Simulation summary

Compound  Space group  System  Theory  Remark  Mean atomic volume [Å³/atom]  experiment
MgKP  No. 129  -  PBEsol  -  24.4  -
Ga5AlP2As4  R3  at 6 GPa  PET-OMAD-S+D3(BJ) (machine-learned potential)  -  19.8  -
InTaO2  R-3m  at 10 GPa  PBEsol  -  12.8  -
LiSbWO6  Imma  -  PBEsol  -  14.8  -
Sn2Si3C5  R3m  +3% biaxial strain in the (10-10) plane  PBEsol  -  13.1  -
IrRhO$_{4}$  No. 65  (100)-plane biaxial strain: -2%  PET-MAD-S 1.6 (machine-learned potential)  -  10.2  -
SnGeSi$_{2}$O$_{8}$  No. 6  -  rigid-ion Morse (force field)  -  9.5  -
Al$_{8}$As$_{7}$P  No. 25  -  PET-OMat-S (machine-learned potential)  -  23.2  -
CoFeB$_{2}$  No. 11  +4.5% strain applied along the [001] axis  PBEsol  -  7.8  -
Pd2Ge  P63/mmc  -  PBE  -  15.3  -
calcium sulphate (CaSO$_{4}$)  No. 216  pressure: 1 GPa  PBEsol+D3  -  24.7  CaSO4 (Cmcm) at ambient pressure: volume 12.73 Å³/atom (diffraction)
TiHfF$_{8}$  No. 3  -  SevenNet-l3i5+D3(BJ) (machine-learned potential)  -  14.6  -
LaRh2InSb  I4mm  -  PBEsol  -  21.5  -
K2Cr2Ga2O7  P-3m1  -  PBE+U  -  21.3  -
PNbO$_{4}$  No. 65  -  LDA  -  9.3  -
rock-salt InSe  Fm-3m  -  PBEsol  -  24.4  -
Hf2TaC3  Immm  -  PBE  -  12.1  -
HfTi2RuO8  Pm  -  PBEsol  doubtful  10.9  -
V$_{2}$In$_{2}$Rb$_{2}$O$_{7}$  No. 162  -  PBE+U  -  14.8  -
VWC  No. 33  -  PBE  -  11.8  -
PbAl2ZrO6  I-42m  at 20 GPa  CHGNet 0.3.0+D3(BJ) (machine-learned potential)  -  9.6  -
CdMgGe$_{2}$O$_{4}$  No. 99  -  LDA  -  12.1  -
W2S3Se  Pm  -  PBE+D3(BJ)  -  18.1  -
Ge5SiN8  R-3m  -3.6% uniaxial strain along [1-100]  r2SCAN  -  9.4  -